Rb2NbCl6 (Fm-3m): calculated and measured properties

Lattice constant a: measured: 10.074 Å (300 K, powder X-ray diffraction); 10.046 Å (K2PtCl6 type) | calculated: PBEsol 9.933 Å; r2SCAN 10.07 Å
Formation energy: measured: -1619 kJ/mol, or -1.864 eV/atom (formation enthalpy) | calculated: PBEsol -1.68 eV/atom; r²SCAN+rVV10 -2.007 eV/atom; MACE-MPA-0 (machine-learned potential) -1.759 eV/atom; BEEF-vdW -1.788 eV/atom; AM05 -1.782 eV/atom; PET-OMAD-S (machine-learned potential) -1.674 eV/atom; r²SCAN+SOC -1.909 eV/atom; rSCAN -1.892 eV/atom; LDA -1.854 eV/atom; PET-MAD-S 1.6 (machine-learned potential) -1.915 eV/atom; r2SCAN -1.907 eV/atom